With GGA-PBEsol, we obtain for titanium difluoride (TiF<sub>2</sub>) in Fm-3m an atomic volume of 11.0 A^3/atom. Experimentally, TiF2 (Fm-3m) has a volume of 11.42 Å³/atom (diffraction).
With GGA-PBE, we obtain for BGaNP in P3m1 ((0001) in-plane biaxial strain of +1.5%) a calculated lowest direct band-gap energy E<sub>dir</sub> of 0.464 eV.
With GGA-PBEsol, we obtain for beta-LiAl in Fd-3m (-2% uniaxial strain along [110]) an electronic density of states near the Fermi level (within about 0.2 eV) of 0.179 states/eV per atom, an average v<sub>F</sub> of 5.572 10⁵ m/s, a free-carrier plasma energy averaged over all directions of 3.064 eV, a direction-averaged ρλ of 32.23 10⁻¹⁶ Ω m², a total energy per atom referenced to zero strain of 1.571 meV atom⁻¹ and a uniaxial stress (tension positive) of -1.875 GPa.
Calculations on nitratine (sodium nitrate) (pressurized to 5 GPa) with LDA (remark: doubtful) yield a hole effective mass (harmonic mean over directions) of 5.710 mₑ.
Calculations on CdHgSe<sub>2</sub> in R3m with Stillinger-Weber (force field) yield an atomic volume of 27.9 A^3/atom.
With GGA-PBEsol, we obtain for zinc-blende ZnSe in F-43m (-1.6% biaxial strain in the (001) plane) an atomic volume of 22.0 A^3/atom. Experiment gives unstrained ZnSe (F-43m) a volume of 22.55 Å³/atom (diffraction).
Calculations on AgCuRu in P3m1 with PET-OMat-S (machine-learned potential) yield an incompressibility of 162 GPa.
Calculations on dicobalt phosphide (Co<sub>2</sub>P) in Fm-3m with GGA-PBEsol (remark: without LO-TO splitting) yield a highest Γ-point phonon frequency of 418 cm⁻¹.
Calculations on hcp magnesium (pressurized to 1 GPa) with GGA-PBEsol yield an elastic constant C<sub>33</sub> of 76.73 GPa, an elastic constant C<sub>44</sub> of 20.26 GPa, a Poisson's ratio (Hill) of 0.279, a longitudinal sound velocity v<sub>l</sub> (polycrystalline) of 6.211 km s⁻¹, a polycrystalline transverse sound velocity of 3.439 km s⁻¹ and a θ<sub>D</sub> from elastic constants of 407.6 K. In the lab, Mg (P63/mmc) at ambient pressure shows a C33 of 61.35 GPa (single crystal, 300 K), a C44 of 16.39 GPa (single crystal, 298 K, adiabatic, ultrasonic pulse), a Poisson's ratio of 0.3 (acoustic wave velocities), a longitudinal speed of sound of 5.77 km/s (drawn, annealed) and a transverse speed of sound of 3050 m/s (298 K, annealed). In the lab, Mg (hcp, P63/mmc) at ambient pressure shows a Debye temperature of 330 K (298 K, calorimetric).
With r2SCAN+D3(BJ), we obtain for CuSTeZn in R3m an electronic density of states near the Fermi level (within about 0.2 eV) of 0.584 states/eV per atom and an average v<sub>F</sub> of 4.268 10⁵ m/s.
With GGA-PBEsol, we obtain for L12 hafnium trialuminide in Pm-3m (remark: without LO-TO splitting) a highest Γ-point phonon frequency of 320 cm⁻¹.
With GGA-PBEsol, we obtain for B3 zinc oxide ((001) plane strained biaxially by +2.25%, remaining dimensions unchanged) a calculated lowest direct band-gap energy E<sub>dir</sub> of 0.519 eV. Experiment gives unstrained ZnO (zinc blende, F-43m) a band gap of 3.27 eV.
With TPSS, we obtain for B3PAsSb in Imm2 (remark: doubtful: it includes the strain energy of another functional's geometry) a formation energy from the elements of 0.09 eV per atom.
Calculations on Hg<sub>3</sub>STe<sub>2</sub> in I-4m2 with PET-OMAD-S (machine-learned potential) yield an incompressibility of 45 GPa.
With vdW-DF2, we obtain for CNV<sub>2</sub> in P-6m2 an electronic density of states near the Fermi level (within about 0.2 eV) of 0.654 states/eV per atom and an average v<sub>F</sub> of 3.540 10⁵ m/s.
Calculations on AlAsGa<sub>2</sub>P<sub>2</sub> in I-4m2 with PET-OMat-S (machine-learned potential) yield an elastic constant C<sub>44</sub> of 57.49 GPa, a Poisson's ratio (Hill) of 0.243, an empirical-model Hv of 6.755 GPa, a longitudinal sound velocity v<sub>l</sub> (polycrystalline) of 5.847 km s⁻¹, a polycrystalline transverse sound velocity of 3.407 km s⁻¹ and a θ<sub>D</sub> from elastic constants of 402.9 K.